Calculated properties

- Gd2MoO6 (space group I-42m), at 12 GPa: r²SCAN calculated electronic band gap 3.39 eV [experimental value: Gd2MoO6 (C2/c) at ambient pressure: band gap = 3.28 eV (powder, absorption edge from reflection spectrum)]
- ScCo2Sn (space group #123), P4/mmm order with 67% unlike pairs: HSE12s calculated electronic band gap 0.00 eV
- CaLaZn (space group I4mm): rMS-RPBEl E_f -0.15 eV atom⁻¹
- C5H8N4O4 (space group #9), at 4 GPa: r2SCAN+D4 calculated smallest valence-to-conduction band gap at the same k-point 3.523 eV